We ran r2SCAN meta-GGA on Ga3Sr2Si4 (space group #8) and found that its density is 4.00 g/cm³, its energy above competing phases is 84 meV/atom, its cohesive energy is 3.74 eV/atom and its states at Fermi level is 0.23 per eV per atom.
When YKO2 (space group #166) is calculated with HSE06 hybrid DFT, the computed band gap is 5.62 eV.
When Ga2La5O2 (space group #46) is calculated with r2SCAN meta-GGA, the volume is 26.8 Å³/atom.
When Al2BN3 (space group #4) is calculated with r2SCAN meta-GGA, the energy of formation is -1.34 eV/atom.
When AlInAg2O4 (space group #60) is calculated with r2SCAN meta-GGA, the energy of formation is -1.68 eV/atom.
When Co3Mn3Si2 (space group #224) is calculated with r2SCAN meta-GGA, the density is 7.50 g/cm³, the energy above competing phases is 42 meV/atom, the cohesive energy is 4.55 eV/atom and the states at Fermi level is 0.51 per eV per atom.
When K3SrF5 (space group Cmcm) is calculated with r2SCAN meta-GGA, the volume is 19.4 Å³/atom.
When Au16NaCs15 (space group #225) is calculated with r2SCAN meta-GGA, the density is 7.08 g/cm³, the energy above competing phases is 28 meV/atom and the cohesive energy is 2.40 eV/atom.
When Pd11Ni2Sb2 (space group #12) (double counting: fixed, bands: r2scan, kelvin: 600) is calculated with r2SCAN+DMFT at 600 K with a fixed double counting, the magnetic ions' share of the states at the poorer edge of the gap by DMFT, taken as 0 if there is no gap or a wide band sets it is 0.00 %.
When PNSe (space group #29) (spin polarisation off) is calculated with r2SCAN+rVV10, the density is 4.11 g/cm³ and the cohesive energy is 3.76 eV/atom.
We ran G0W0 from HSE06 with spin-orbit coupling on CdAu2SiTe4 (space group I-42m) (start: HSE06) and found that its margin of the class by G0W0 is 0.37 eV and its inversion energy by G0W0 (negative if inverted) is 0.37 eV.
When I-copper tungsten sulfide is calculated with r2SCAN+D4, the net moment is 0.00 μB/atom.
We ran r2SCAN meta-GGA on SrScAlTiO6 (space group R3) and found that its electronic permittivity by r2SCAN is 4.51.
When Ni3V5Y4 (space group #166) is calculated with r2SCAN meta-GGA, the density is 5.97 g/cm³, the cohesive energy is 4.46 eV/atom and the states at Fermi level is 0.912 per eV per atom.
When Cu2FeRh3O7 (space group R3m) is calculated with r2SCAN+U (remark: the magnetic order is undecided), the net moment is 0.00 μB/atom.
We ran r2SCAN meta-GGA on AlPO4 (aluminum phosphate) (space group #4) and found that its volume is 15.3 Å³/atom. Experiment gives AlPO4 (P3121) a volume of 12.86 Å³/atom (diffraction).
We ran r2SCAN meta-GGA on Ge2NbO6 (space group #7) and found that its net moment is 0.00 μB/atom.
We ran HSE06 hybrid DFT on CuTe2Cl (space group #64) and found that its computed least direct gap is 1.46 eV and its computed band gap with spin-orbit coupling is 1.37 eV. In experiments on CuTe2Cl (P21/c), the optical gap is 1.2 eV (single crystal, 298 K, spectral reflectance).
When BaSrTiF6 (space group P2/c) is calculated with r2SCAN+U, the net moment is 0.00 μB/atom.
We ran r2SCAN meta-GGA on Zn2Fe2Ba2As3P (space group #99) and found that its energy of formation is -0.78 eV/atom.
We ran r2SCAN meta-GGA on Sr2Mg3S5 (space group R-3m) and found that its net moment is 0.00 μB/atom.
We ran r2SCAN meta-GGA on RhNi3Mn3Mg (space group #166) and found that its density is 7.46 g/cm³, its energy above competing phases is 28 meV/atom, its cohesive energy is 4.16 eV/atom and its states at Fermi level is 0.19 per eV per atom.
We ran r2SCAN meta-GGA on K4BN2Cl (space group #12) and found that its density is 2.03 g/cm³, its energy above competing phases is 22 meV/atom and its cohesive energy is 3.52 eV/atom.
We ran r2SCAN+DMFT at 600 K with a fixed double counting, paramagnetic on AlCoFe18Mo4Lu12 (space group #164) (double counting: fixed, bands: r2scan, kelvin: 600) and found that its paramagnet's gap by DMFT is 0.0 eV, its paramagnet's largest lasting local moment along one axis by DMFT is 1.07 μB and its largest instantaneous local moment along one axis by DMFT is 2.07 μB.
We ran r2SCAN meta-GGA on Zr3As (space group #139) and found that its volume is 20.6 Å³/atom.
When CrAsO4 (chromium arsenate) (space group #109) is calculated with r2SCAN+U, the energy of formation is -1.81 eV/atom. As measured, CrAsO4 (phase not stated) has a formation enthalpy of -1062.1 kJ/mol (298.15 K).
We ran r2SCAN+rVV10 on V6Rh7Bi7 (space group P1) and found that its density is 10.22 g/cm³, its energy above competing phases is 195 meV/atom and its cohesive energy is 4.53 eV/atom.
When VGa3O6 (space group #146) is calculated with r2SCAN+U, the computed least direct gap is 1.65 eV.
We ran r2SCAN+U+rVV10 on Sn2NiO5 (space group #14) and found that its energy of formation is -1.76 eV/atom.
We ran HSE06+D3 on V2IrO7 (space group #205) and found that its volume is 15.4 Å³/atom.
When the (211) surface of Pa2ZnSi2 (space group P4/mbm) is calculated with r2SCAN meta-GGA, the work function is 3.64 eV.
When Cu5C2S (space group #1) is calculated with r2SCAN meta-GGA, the energy of formation is -0.03 eV/atom.